First-principles data

optB88-vdW run on Ge1 Se1 Sn1 Te1 [Pmn2_1] finished: lowest zone-center optical phonon frequency (negative if imaginary) = 14.67 cm-1
LDA run on InAg3 [Fm-3m], on the lattice of InSn3 finished: electronic density of states near the Fermi level (within about 0.2 eV) = 0.374 states/eV per atom
PBEsol run on scandium [Fm-3m] finished: bulk modulus B_0 = 54 GPa [lab value: Sc (hexagonal, P63/mmc): bulk modulus 56.6 GPa]
PBEsol run on Co1 Fe3 [P4/mmm], biaxial ε_∥ = -0.75%, (001) plane finished: (001) out-of-plane strain = 0.883 %
PBE+D3(BJ) run on Bi8 S1 Se3 [P3m1] finished: V/N = 29.7 Å³ per atom
SevenNet-l3i5 (machine-learned potential) run on Ag3 Pt1 [Pm-3m], biaxial ε_∥ = +2.25%, (001) plane (remark: without LO-TO splitting) finished: highest phonon wavenumber at q = 0 (without LO–TO splitting) = 165 cm-1
AM05 run on Al1 Ni2 W1 [Fm-3m], pressurized to 16 GPa finished: electronic density of states near the Fermi level (within about 0.2 eV) = 0.609 states/eV per atom
PBEsol run on Be4 Se1 Te3 [P-43m] finished: hole conductivity effective mass (directional harmonic mean) = 0.287 m0
Stillinger-Weber (force field) run on Hg1 Te2 Zn1 [P-4m2], uniaxial [110] strain of -2.25%, laterally clamped finished: ΔE vs. the undeformed cell = 3.245 meV/atom, uniaxial tensile stress (negative in compression) = -1.500 GPa
PBEsol run on Bi4 Pb7 Se13 [C2/m], uniaxial strain ∥ [100]: +0.5% finished: maximum first-shell Se–neighbour separation r_max = 3.595 angstrom, average transverse strain = -0.186 %
r²SCAN+D3(BJ) run on Mo1 S4 Te4 W3 [Pm], uniaxial strain ∥ [010]: +1% finished: electronic density of states near the Fermi level (within about 0.4 eV) = 0.272 states/eV per atom, ΔE vs. the undeformed cell = 1.051 meV/atom, uniaxial tensile stress (negative in compression) = 1.384 GPa
r2SCAN run on nickel chromate [Cmcm], uniaxial strain ∥ [100]: +0.5% finished: a = 5.497 angstrom, b-axis length = 8.144 angstrom, c lattice constant = 6.093 angstrom, ρ = 4.253 g/cm³, mean nearest-neighbour (NN) spacing = 1.713 angstrom, shortest Ni–neighbor distance in the first coordination shell = 1.974 angstrom [lab value: NiCrO4 (Cmcm): a = 5.482, b = 8.237, c = 6.147 Å (diffraction, on the paper's own axes)]
PET-MAD-S 1.6+D3(BJ) (machine-learned potential) run on Mo2 Se7 Te1 W2 [P3m1] finished: lowest zone-center optical phonon frequency (negative if imaginary) = 10.53 cm-1
PW91 run on Cd1 S2 Sn1 [P4/mmm] finished: formation energy from the elements = -0.61 eV atom⁻¹
Stillinger-Weber (force field) run on Hg2SSe [P3m1], -3% biaxial strain in the (0001) plane, other dimensions held finished: ΔE vs. the undeformed cell = 21.36 meV/atom, mean in-plane stress (negative in compression) = -4.515 GPa
r2SCAN run on Al2 Co1 Ru1 [P4/mmm], biaxial ε_∥ = -2.4%, (001) plane finished: V/N = 12.0 Å³ per atom
LDA run on AsP2 [C2/m] (remark: doubtful: it includes the strain energy of another functional's geometry) finished: energy per atom referenced to the P21/m structure = -75.03 meV/atom
PBE+D3(BJ) run on cadmium indium selenide [I-42m] finished: formation energy from the elements = -0.55 eV atom⁻¹
PBE run on TiVO4 [Imm2] finished: electronic density of states near the Fermi level (within about 0.2 eV) = 0.442 states/eV per atom, spin polarization near the Fermi level = 94.17 %, largest local magnetic moment (spin contribution) = 0.775 μ_B, energy per atom referenced to the I-4m2 structure = -1.07 meV/atom
r2SCAN run on h-BN [P63/mmc], +1.6% uniaxial strain along [1-100] finished: calculated smallest valence-to-conduction band gap at the same k-point = 4.119 eV [lab value: BN (hexagonal layered, P63/mmc): smallest direct gap 6.36 eV (film, 300 K, photocurrent excitation spectroscopy)]
PBE run on C2 Ca1 O6 Sr1 [Pmc2_1], biaxial ε_∥ = +2.25%, (001) plane finished: V/N = 13.1 Å³ per atom [lab value: unstrained C2 Ca1 O6 Sr1 (Pmc21): volume 12.24 Å³/atom (diffraction)]
WC run on N4 Nb1 Ti1 V2 [P3m1] finished: calculated band-gap energy = 0.00 eV
LDA run on aluminum nitride [P6_3/mmc] finished: calculated smallest valence-to-conduction band gap at the same k-point = 2.770 eV [lab value: AlN (F-43m): smallest direct gap 5.93 eV (film, spectroscopic ellipsometry)]
EAM (force field) run on Co5 Ni4 Pd1 [P3m1], biaxial ε_∥ = -2.25%, (0001) plane finished: V/N = 11.2 Å³ per atom